Q: What does LDA give for BaSr2MgO (space group P4/mmm)?
A: The mean atomic volume is 29.1 Å^3/atom.

Task: estimate the AM05 result for Hf2IrCu (space group Fm-3m).
Answer: mean atomic volume 16.7 Å^3/atom

Q: What does rVV10 give for HfTiZr2S2Se6 (space group P1)?
A: The mean atomic volume is 24.4 Å^3/atom.

Q: What does SevenNet-l3i5 (machine-learned potential) give for HfZr2TiO8 (space group I-42m) (+2% biaxial strain in the (001) plane)?
A: The mean atomic volume is 11.6 Å^3/atom.

Q: What does PBEsol give for CsNaAg2Se2 (space group P-3m1)?
A: The mean atomic volume is 25.9 Å^3/atom.

Q: What does PBEsol give for In5As4Sb (space group I-4m2)?
A: The mean atomic volume is 29.4 Å^3/atom.

Task: estimate the BEEF-vdW result for Cu2In2TeS3 (space group C2).
Answer: mean atomic volume 24.5 Å^3/atom

Q: What does PBEsol give for Al2PSb (space group P3m1)?
A: The mean atomic volume is 24.5 Å^3/atom.

Q: What does r2SCAN give for InGa3As3P (space group Pm)?
A: The mean atomic volume is 23.5 Å^3/atom.

Task: estimate the MACE-MPA-0 (machine-learned potential) result for alpha-MnSe (space group Fm-3m) (remark: not the ground state).
Answer: mean atomic volume 20.1 Å^3/atom
As measured, it has a volume of 20.66 Å³/atom (diffraction).

Q: What does PBEsol give for B1 niobium carbide (+1% biaxial strain in the (110) plane)?
A: The mean atomic volume is 11.2 Å^3/atom.
In the lab, unstrained NbC (Fm-3m) shows a volume of 11.16 Å³/atom (diffraction).

Task: estimate the TM result for Mg2GaSi (space group Amm2) (-0.75% uniaxial strain along [100]).
Answer: mean atomic volume 18.6 Å^3/atom

Q: What does PET-OMAD-S (machine-learned potential) give for V (space group Im-3m) (started as R-3m)?
A: The mean atomic volume is 12.9 Å^3/atom.
Experiment gives V (Im-3m) a volume of 13.86 Å³/atom (diffraction).

Task: estimate the r2SCAN+rVV10 result for Cs2LiInI4 (space group P2/m).
Answer: mean atomic volume 44.4 Å^3/atom

Q: What does OFR2 give for ZrCoNiSi2 (space group I-4m2) (+2% uniaxial strain along [001])?
A: The mean atomic volume is 13.4 Å^3/atom.

Task: estimate the PET-OMAD-S (machine-learned potential) result for LiScSe2 (space group R-3m).
Answer: mean atomic volume 19.9 Å^3/atom

Q: What does r2SCAN+rVV10 give for diiron boride (space group C2/m)?
A: The mean atomic volume is 9.2 Å^3/atom.
As measured, Fe2B (I4/mcm) has a volume of 9.24 Å³/atom (diffraction).

Q: What does PBEsol give for zinc metatitanate (space group Cmc2_1) (+3% uniaxial strain along [010])?
A: The mean atomic volume is 10.6 Å^3/atom.

Task: estimate the PET-MAD-S 1.6+D3(BJ) (machine-learned potential) result for LaFCl2 (space group P6_3/mmc).
Answer: mean atomic volume 23.2 Å^3/atom

Q: What does PBEsol give for La2Ba2S3OCl2 (space group Pm)?
A: The mean atomic volume is 32.0 Å^3/atom.

Task: estimate the BLYP result for V3Ni2 (space group I4/mmm).
Answer: mean atomic volume 12.7 Å^3/atom

Q: What does LDA give for Hg4Br3Cl3I2 (space group Fmm2)?
A: The mean atomic volume is 30.5 Å^3/atom.

Task: estimate the PET-OMAD-S (machine-learned potential) result for Ba2Al3Si (space group P-6m2).
Answer: mean atomic volume 28.5 Å^3/atom

Q: What does PBEsol+D3 give for LaGeN2F (space group Cmcm) (-2.4% uniaxial strain along [100])?
A: The mean atomic volume is 14.9 Å^3/atom.